We ran PET-OMat-S (machine-learned potential) on wurtzite InN [P63mc] and found that its second-order elastic constant C$_{44}$ is 51.27 GPa, its VRH Poisson's ratio is 0.298, its H$_V$ (empirical estimate) is 8.402 GPa, its longitudinal sound velocity v$_l$ (polycrystalline) is 5.391 km/s, its speed of sound (shear waves, polycrystal) is 2.893 km/s and its Debye temperature (elastic) is 381.0 K. In experiments on it, the Knoop hardness is 1140 kgf/mm² (wurtzite) and the Debye temperature is 660 K (wurtzite, calorimetric, calorimetry). In experiments on InN (P63mc), the C44 is 55 GPa (film, grazing-incidence inelastic x-ray scattering).